- Co₂Ge₆Ni (P3̄m1), at 12 GPa: DFT (LDA) volume 13.4 Å³/atom
- PdSe (P63/mmc), +2% uniaxial strain along [0001]: DFT-PBE volume 18.9 Å³/atom; vs measured: unstrained PdSe (P42/mbc): volume 19.50 Å³/atom (153 K, diffraction)
- zinc aluminate spinel (Fd3̄m), -2.4% biaxial strain parallel to (001): DFT-r2SCAN volume 9.2 Å³/atom; vs measured: unstrained ZnAl2O4 (Fd-3m): volume 9.44 Å³/atom (diffraction)
- In4PAs3 (Fmm2): GFN1-xTB (tight binding) volume 27.7 Å³/atom
- Ba₂OTe (R3̄m), +1.5% biaxial strain parallel to (112̄0): DFT-PBE volume 31.5 Å³/atom; vs measured: unstrained Ba2OTe (P4/nmm): volume 31.49 Å³/atom (200 K, diffraction)
- ferberite (iron tungstate), +2% strain applied along the [001] axis: PET-OMat-S (machine-learned potential) volume 11.9 Å³/atom; vs measured: unstrained FeWO4 (P2/c): volume 11.66 Å³/atom (diffraction)
- scandium aluminate (R3c): rigid-ion Morse (force field) volume 10.0 Å³/atom; vs measured: ScAlO3 (Pnma): volume 9.30 Å³/atom (293 K, diffraction)
- yttrium platinum bismuthide (F4̄3m): DFT-PBEsol volume 24.5 Å³/atom